Calculated properties

crystal	case	method	remark	highest-frequency Γ mode without LO–TO splitting [cm-1]	experiment
arsenopyrite-type FeAsTe	under uniaxial strain of -3% in the [010] direction	DFT-PBEsol	without LO-TO splitting	346	-
α-CaF2	-	DFT-PBEsol	without LO-TO splitting	320	highest zone-centre phonon = 323 cm⁻¹ (fluorite, single crystal, 300 K, Raman spectroscopy)